Simulation summary

## TiO (space group P-62m)
RPBE results
remark: doubtful
electronic density of states near the Fermi level (within about 0.2 eV): 0.121 states/eV per atom

## tetragonal InAl2PAs2 (space group I-4m2), under 2 GPa
r²SCAN results
reciprocal of the direction-averaged inverse hole effective mass: 0.254 mₑ

## orthorhombic SiO2 (space group C222_1), uniaxial [001] strain of +2%
PET-OMAD-S (machine-learned potential) results
atomic volume: 16 Å^3/atom
experimental value: unstrained SiO2 (C2221): volume = 15.08 Å³/atom (diffraction)

## MnTe (space group P63/mmc), +1.5% biaxial strain in the (11-20) plane
PBEsol results
mean Fermi velocity ⟨vF⟩: 3.331 10⁵ m/s
maximum local spin moment: 3.646 μ_B
E_strain: 1.500 meV atom⁻¹
average in-plane normal stress (+ tensile, − compressive): 1.134 GPa
experimental value: MnTe (P63/mmc): ordered moment = 4.62 μB (for Mn, at 2 K, by neutron diffraction, on a single crystal)

## fluorite-type HgF2
PBEsol results
crystal density: 9.324 g/cm3
mean nearest-neighbour (NN) spacing: 2.399 Å
length of lattice vector a: 5.539 Å
mean distance between the mercury site and the 6 closest atoms: 2.399 Å
experimental value: a = 5.55 Å (fluorite type (C1))

## hexagonal CuO (space group P6_3/mmc)
MACE-MPA-0 (machine-learned potential) results
atomic volume: 14 Å^3/atom
experimental value: CuO (C2/c): volume = 10.13 Å³/atom (diffraction)

## tetragonal WCoCuAl (space group P4mm), uniaxial [100] strain of +2%
r²SCAN results
atomic volume: 13 Å^3/atom

## CrSiTe3, 2D slab, +3% in-plane biaxial strain
RPBE results
maximum local spin moment: 2.942 μ_B